{"formula": "tetragonal VLiRbKTe4", "sg": "I-4, no. 82", "xc": "HSE06", "theoretical lowest direct bandgap [eV]": 1.480, "directional harmonic mean hole mass ⟨1/mh*⟩⁻¹ [m_e]": 1.688}
{"formula": "monoclinic ordered Ga0.75Al0.25As0.25P0.75", "sg": "Pm, no. 6", "xc": "TM", "theoretical lowest direct bandgap [eV]": 1.453}
{"formula": "B5N2PAs2", "sg": "R3m", "xc": "HSEsol", "remark": "doubtful", "theoretical lowest direct bandgap [eV]": 0.732}
{"formula": "tetragonal AgLiSO4", "sg": "I-4, no. 82", "xc": "HSE06", "theoretical lowest direct bandgap [eV]": 5.316, "directional harmonic mean hole mass ⟨1/mh*⟩⁻¹ [m_e]": 7.677}
{"formula": "rhombohedral HgLiSeI", "sg": "R3m, no. 160", "xc": "r2SCAN-L", "theoretical lowest direct bandgap [eV]": 0.372}
{"formula": "tetragonal ordered Mg0.2Zn0.8Se0.4Te0.6", "sg": "I-4m2, no. 119", "case": "under uniaxial strain of -2.4% in the [001] direction", "xc": "HISS+SOC", "theoretical lowest direct bandgap [eV]": 2.215}
{"formula": "PbS2", "sg": "Pnnm", "xc": "rSCAN", "theoretical lowest direct bandgap [eV]": 1.134}
{"formula": "orthorhombic Ga3Ir3TiHf2Mg3", "sg": "Imm2, no. 44", "case": "(001) plane strained biaxially by +3.6%", "xc": "MS2", "theoretical lowest direct bandgap [eV]": 1.149}
{"formula": "HfO2", "sg": "Pca21", "case": "-3% uniaxial strain along [001]", "measured": "unstrained HfO2 (monoclinic, P21/c): smallest direct gap = 5.61 eV (powder, 300 K, diffuse reflectance)", "xc": "HSE06", "theoretical lowest direct bandgap [eV]": 6.307}
{"formula": "zinc blende beryllium telluride", "case": "+1.5% [001] uniaxial strain, lateral dimensions fixed", "measured": "unstrained BeTe (F-43m): smallest direct gap = 4.1 eV (298 K)", "xc": "HSE06", "theoretical lowest direct bandgap [eV]": 4.473}
{"formula": "tetragonal GaBiAg2Se4", "sg": "I-4, no. 82", "case": "lattice fixed to that of Ag2InGaSe4", "xc": "HSE06", "theoretical lowest direct bandgap [eV]": 2.091}
{"formula": "triclinic RbCsHOCl", "sg": "P1, no. 1", "xc": "SCAN0", "theoretical lowest direct bandgap [eV]": 5.881}